Task: estimate the AM05 result for monoclinic Cu<sub>2</sub>CdSnS<sub>2</sub>Se<sub>2</sub> (space group C2).
Answer: theoretical widest band gap in the vicinity of the Fermi level 0.468 eV and theoretical HOMO-LUMO energy gap ΔE<sub>HL</sub> 0.000 eV

Task: estimate the DFT-PBEsol result for tetragonal La<sub>2</sub>Sb (space group P4/nmm).
Answer: ΔE<sub>f</sub> -0.88 eV per atom
As measured, La2Sb (I4/mmm) has a formation enthalpy of -293.8 kJ/mol, or -1.015 eV/atom (300 K, direct-reaction isoperibol calorimetry).

Q: What does HSE12s give for a (101) film of Rh5Zn (about 10 Å thick ({331} on the underlying cubic axes))?
A: The mean density of states in a window of roughly ±0.2 eV centred on E<sub>F</sub> is 0.770 states/eV per atom.

Task: estimate the DFT (r2SCAN) result for neutral Hf on the Mn site (Hf<sub>Mn</sub>) in cubic MnHfF<sub>6</sub> (space group Fm-3m) (supercell of 32 atoms).
Answer: total spin magnetic moment of the cell 17 Bohr magnetons and maximum site-projected spin moment 4.441 Bohr magnetons

Task: estimate the HISS result for orthorhombic Mg<sub>2</sub>PtPd<sub>3</sub> (space group Cmmm).
Answer: theoretical E<sub>g</sub> 0.00 eV

Task: estimate the SevenNet-l3i5 (machine-learned potential) result for Ga substituting for Pb (Ga<sub>Pb</sub>) in pyrite-type lead(IV) oxide (site fraction 1/8).
Answer: substitution energy E<sub>sub</sub> -0.54 eV

Q: What does DFT (r2SCAN) give for orthorhombic ordered ZnSe<sub>0.125</sub>Te<sub>0.875</sub> (space group Pmm2)?
A: The cell volume per atom is 27.8 Å³ per atom.

Q: What does DFT (r2SCAN) give for a (010)-oriented surface of orthorhombic ordered In<sub>0.2</sub>Ga<sub>0.2</sub>Al<sub>0.6</sub>Sb (space group Imm2) (8.8 Å thick layer)?
A: The surface energy is 0.58 J/m².

Task: estimate the hybrid DFT (HSE06) result for a (11-20)-oriented surface of trigonal MgCdZnSe<sub>3</sub> (space group P3m1) (8.3 Å thick layer).
Answer: theoretical minimum direct energy gap 2.832 eV

Task: estimate the DFT-PBEsol result for orthorhombic CoPt<sub>5</sub>Ni<sub>6</sub> (space group Immm).
Answer: frequency of the lowest Γ-point optical mode (negative values denote imaginary frequencies) 90.15 1/cm

Task: estimate the rVV10 result for a neutral Ti vacancy (site 1 of 2) in ZnPbTi4N2 (space group P-6m2) (32-atom cell, from the pure elements).
Answer: ΔE<sub>f</sub> 2.95 eV

Task: estimate the DFT (r2SCAN) result for Si substituting for Al (Si<sub>Al</sub>) (2-fold site) in tetragonal RuAl<sub>5</sub> (space group I4/mcm) (10% Si doping).
Answer: mean density of states in a window of roughly ±0.4 eV centred on E<sub>F</sub> 0.358 states/eV per atom

Task: estimate the DFT-PBEsol result for a (110)-oriented surface of cubic MoMn<sub>2</sub>Al (space group Fm-3m) (6.2 Å thick layer).
Answer: work function φ 4.84 eV

Q: What does DFT (r2SCAN) give for a (010)-oriented surface of monoclinic Gd<sub>2</sub>OS<sub>2</sub> (space group P2<sub>1</sub>/c) (10.4 Å thick layer)?
A: The surface energy is 1.11 J/m².

Task: estimate the DFT-PBEsol result for rhombohedral Hf<sub>2</sub>CrMn<sub>3</sub> (space group R-3m).
Answer: mean density of states in a window of roughly ±0.4 eV centred on E<sub>F</sub> 1.025 states/eV per atom, degree of spin polarisation around E<sub>F</sub> 20.50 % and maximum site-projected spin moment 0.853 Bohr magnetons

Task: estimate the DFT-PBEsol result for rhombohedral AlNbC<sub>2</sub> (space group R-3m).
Answer: cell volume per atom 10.3 Å³ per atom

Q: What does DFT (r2SCAN) give for tetragonal Ti<sub>3</sub>Ru<sub>2</sub> (space group P4/mmm)?
A: The lattice parameter a is 3.064 Å and the c-axis length is 15.90 Å.

Q: What does EAM (force field) give for tetragonal TiCoCu<sub>2</sub> (space group P4/mmm) (remark: doubtful: the cell and its end members may not have kept one structure)?
A: The energy relative to the composition-weighted average of TiCu<sub>3</sub> and TiCo<sub>3</sub> in their Pm-3m forms is 5.480 meV per atom.

Task: estimate the DFT-PBEsol result for tetragonal Ti<sub>10</sub>Mn<sub>8</sub>FeRu (space group I4/mmm).
Answer: theoretical E<sub>g</sub> 0.00 eV

Q: What does hybrid DFT (HSE06) give for the (100) surface of UIr2Si2 (space group P4/nmm) (4.1 Å film) (remark: not the ground state; doubtful: it includes the strain energy of another functional's geometry)?
A: The surface energy is 1.96 J/m².

Task: estimate the PET-OMat-S (machine-learned potential) result for Ag4Cu2Ni3 (space group Cm).
Answer: incompressibility 122 GPa

Task: estimate the hybrid DFT (HSE06) result for the (110) surface of Ti3TaNb (space group C2/m) (9.6 Å film) (remark: doubtful: it includes the strain energy of another functional's geometry).
Answer: surface energy 2.24 J/m²

Task: estimate the SCAN+rVV10 result for the (010) surface of RuBiSb (space group P21/c) (10.2 Å film).
Answer: work function φ 4.66 eV

Q: What does DFT (r2SCAN) give for a (101)-oriented surface of tetragonal Co<sub>2</sub>PtAl<sub>3</sub> (space group P4/mmm) (10.7 Å thick layer)?
A: The mean nearest-neighbour (NN) spacing is 2.434 Å, the extent of the slab's atomic coordinates along the surface normal is 9.564 Å and the separation of the closest pair of atoms is 2.333 Å.